Simulation summary

Compound; Symmetry; System; Theory; Remark; Highest Γ-point phonon frequency [cm^-1]; measured
Ba3HfPb2O9; P4/mmm; -; MACE-MPA-0 (machine-learned potential); without LO-TO splitting; 651; -
NbO₄Y; P4̄m2; -; r2SCAN+D3(BJ)-ATM; without LO-TO splitting; 664; NbO4Y (M fergusonite (monoclinic), C2/c): highest zone-centre phonon = 832 cm⁻¹ (Raman-active modes only, Raman spectroscopy)
spinel In₂MnO₄; -; +1.5% biaxial strain in the (001) plane; PET-OMat-S (machine-learned potential); without LO-TO splitting; 542; -
Si₄TaTiZr₂; Pmm2; -; MACE-MPA-0 (machine-learned potential); without LO-TO splitting; 348; -
O₂Zr; P2₁/c; on the lattice of TiO2; PBEsol; without LO-TO splitting; 836; unstrained O2Zr (monoclinic, P21/c): highest zone-centre phonon = 757 cm⁻¹ (highest Raman-active mode, Raman spectroscopy)
F₄NaSb; R3̄m; -; LDA; without LO-TO splitting; 444; -
InGaN2; R3m; -; MACE-MPA-0 (machine-learned potential); without LO-TO splitting; 636; -
AlBNSb; P3m1; -; LDA; without LO-TO splitting; 829; -
CuGaO₄Si; Cc; -; PBE; without LO-TO splitting; 952; -
B₂NP; P6̄m2; -; GFN1-xTB (tight binding); "doubtful: it relaxed to a cell whose proportions differ from the given one's by over 8%; without LO-TO splitting"; 1361; -
FeBr2; -; sheet; PBEsol; without LO-TO splitting; 238; -
ZnTa2O6; P42/mnm; -; MACE-MPA-0 (machine-learned potential); without LO-TO splitting; 854; -
Ga₂GeTe₄; I4̄m2; -; PET-MAD-S 1.6 (machine-learned potential); without LO-TO splitting; 203; -
B₂I₈Mg; P3̄m1; -; PET-OMat-S+D3(BJ) (machine-learned potential); without LO-TO splitting; 532; -
CaCd₃S₆Zn₂; P3m1; -; PBEsol; without LO-TO splitting; 362; -
ordered Hg₀.₅Zn₀.₅S; P3m1; -0.8% uniaxial strain along [0001]; PW91; without LO-TO splitting; 330; -
w-BN; P6₃mc; -; PW91; without LO-TO splitting; 1122; BN (hexagonal, AA' stacking, P63/mmc): highest zone-centre phonon = 1367 cm⁻¹ (infrared spectroscopy)
AlLa₂O₆Ru; P4/mmm; -; PET-OMat-S (machine-learned potential); without LO-TO splitting; 725; -
alpha-quartz O₂Si; -; +1% biaxial strain in the (0001) plane; BKS (force field); without LO-TO splitting; 1228; unstrained O2Si (P3221): highest zone-centre phonon = 1157 cm⁻¹ (1.5 K, infrared reflectivity fit)
HgZnSbI; P3m1; -; PBE+D3(BJ); without LO-TO splitting; 208; -
inverse perovskite BaF₃Li; -; +4.5% shear strain between [110] and [001]; LDA; without LO-TO splitting; 450; -
NiSe₂Zn; R3̄m; -2.4% biaxial strain in the (0001) plane; PET-OMat-S (machine-learned potential); without LO-TO splitting; 211; -
ZrTe2; -; sheet; LDA; without LO-TO splitting; 219; -
CdZnS2; R3m; -1.5% biaxial strain in the (10-10) plane; Stillinger-Weber (force field); without LO-TO splitting; 464; -